Computed values

Formula & Symmetry & Theory & Remark & Highest phonon wavenumber at q = 0 (without LO–TO splitting) [1/cm] & experimental value \\
\hline
Te & C2/m & r²SCAN+rVV10 & has imaginary modes; without LO-TO splitting & 119 & Te (P3221): highest zone-centre phonon 141 cm⁻¹ (Raman at room temperature) \\
Ba2PdO3 & No. 71 & r2SCAN & without LO-TO splitting & 504 & - \\
RbK2TbV2O8 & No. 164 & r2SCAN & without LO-TO splitting & 958 & - \\
BaAgCuSe2 & No. 67 & r²SCAN+rVV10 & has imaginary modes; without LO-TO splitting & 298 & - \\
Cs2Te2 & No. 55 & r²SCAN+rVV10 & without LO-TO splitting & 174 & - \\
HfFe2Si2 & No. 57 & r2SCAN & without LO-TO splitting & 498 & - \\
thortveitite-type scandium pyrosilicate & - & r2SCAN & without LO-TO splitting & 1159 & - \\
Ag3Mg2PtO6 & No. 12 & r2SCAN & without LO-TO splitting & 631 & - \\
Rb2NaBiF6 & Fm-3m & r2SCAN & has imaginary modes; without LO-TO splitting & 481 & - \\
TmAgSe2 & P212121 & r2SCAN & without LO-TO splitting & 207 & - \\
NaZnHSe & No. 166 & r2SCAN & without LO-TO splitting & 1676 & - \\
Ba3InRhO6 & No. 167 & r2SCAN & without LO-TO splitting & 546 & - \\
Mn3AlB4 & No. 47 & r2SCAN & without LO-TO splitting & 882 & - \\
TiSnNbO6 & No. 163 & r²SCAN+U & without LO-TO splitting & 635 & - \\
Ga2GeO5 & Pnnm & r2SCAN & without LO-TO splitting & 947 & - \\
La3Al2MoO9 & No. 164 & r²SCAN+U & has imaginary modes; without LO-TO splitting & 829 & - \\
SiAsSe & No. 52 & r²SCAN+rVV10 & without LO-TO splitting & 495 & - \\
Zn2GeF8 & C2/m & r2SCAN & without LO-TO splitting & 651 & - \\
ordered Cd0.5Zn0.5Te0.5Se0.5 & No. 24 & r²SCAN+rVV10 & without LO-TO splitting & 200 & - \\
SnGeS3 & No. 14 & r²SCAN+rVV10 & without LO-TO splitting & 423 & highest zone-centre phonon 432 cm⁻¹ (single crystal, 4.2 K, unpolarised Raman scattering) \\
Hf2N2S & No. 71 & r2SCAN & without LO-TO splitting & 680 & - \\
Cr3Ir & No. 223 & r2SCAN & without LO-TO splitting & 288 & - \\
Ir2TiAl & No. 139 & r2SCAN & without LO-TO splitting & 344 & - \\
inverse spinel dizinc stannate & No. 74 & r2SCAN & without LO-TO splitting & 648 & Zn2SnO4 (inverse spinel, Fd-3m): highest zone-centre phonon 667 cm⁻¹ (ceramic, 300 K, Raman spectroscopy) \\
Cu2CdGeTe2Se2 & C2 & r²SCAN+rVV10 & without LO-TO splitting & 251 & - \\
Bi3ScMo2O12 & No. 15 & r2SCAN & without LO-TO splitting & 910 & - \\
KIn(TeO3)2 & No. 62 & r2SCAN & without LO-TO splitting & 807 & - \\
La2TeS2 & No. 164 & r²SCAN+rVV10 & without LO-TO splitting & 254 & - \\
SrMn2(P2O7)2 & No. 2 & r²SCAN+U & without LO-TO splitting & 1222 & - \\
Ag2CdSiTe4 & No. 121 & r²SCAN+rVV10 & without LO-TO splitting & 352 & - \\
Sr3Al3Ge2SbO14 & P321 & r2SCAN & without LO-TO splitting & 879 & - \\
RbBSe3 & No. 14 & r²SCAN+rVV10 & without LO-TO splitting & 666 & - \\